Simulation summary

Crystal; Symmetry; Functional; Result; measured
Au3Fe4CaO12; Im-3; r²SCAN+U; "ρ_calc 7.99 g/cc; energy relative to competing phases 41 meV atom⁻¹; density of states at the Fermi level 0.67 per eV per atom"; -
Ag2Te; P63/mmc; DFT (PBE); volume 76 A^3/atom; Ag2Te (P21/c): volume = 22.58 Å³/atom (295 K, diffraction)
Ni3CsF12; P-1; r²SCAN+U; ρ_calc 4.03 g/cc; -
Zn; P-3m1; DFT (r2SCAN); net spin moment 0.0 μB/atom; -
FeGa3; P42/mnm; DFT (PBE); calculated lowest direct bandgap 0.66 eV; -
ZrScB4; P6/mmm; DFT (r2SCAN); net spin moment 0.0 μB/atom; -
MnGeO4; I4_1md; r²SCAN+U; energy relative to competing phases 1 meV atom⁻¹; -
MoHgPbO5; C2/c; DFT (r2SCAN); ΔE_f -1.6 eV/atom; -
Pt6Pd2Co2Si; P4/mmm; DFT (r2SCAN); bulk modulus B 216 GPa; -
ZnErAsO; P4/nmm; DFT (r2SCAN); volume 17 A^3/atom; -
U2MnO2Te2; P-4m2; r²SCAN+rVV10; net spin moment 0.0 μB/atom; -
FeY3O6; Cmc2_1; DFT (PBE); "largest atomic magnetic moment 3.46 μB; magnetization 0.00 T; E(lowest non-FM order) − E(FM) -2 meV per magnetic atom"; -
Co2YBaO5; P4/nmm; hybrid DFT (HSE06); net spin moment 0.1 μB/atom; -
K2SnSe3; P-1; r²SCAN+rVV10; gravimetric O2 uptake in the first step 7.4 %; -
HfCoInAl4; P4/mmm; DFT (r2SCAN); net spin moment 0.0 μB/atom; -
Mn3La4O12; P-1; DFT (r2SCAN); volume 12 A^3/atom; -
Re3PS3; P-1; DFT (r2SCAN); bulk modulus B 62 GPa; -
MnLaO3; Im-3; DFT (r2SCAN); net spin moment 0.8 μB/atom; -
Fe2CuLiSe4; Fmm2; DFT (r2SCAN); volume 23 A^3/atom; -
ordered TlNiBr0.5Cl2.5; P4/mmm; r²SCAN+rVV10; volume 22 A^3/atom; -
K3P; P63/mmc; hybrid DFT (HSE06); calculated bandgap energy 0.8 eV; -
PdAgKF6; I-4; DFT (r2SCAN); net spin moment 0.0 μB/atom; -
Mo2Tl3K2I11; C2/m; r²SCAN+rVV10; ΔE_f -0.7 eV/atom; -
MgSiO4H2; P2_1/c; r²SCAN+rVV10; volume 7 A^3/atom; -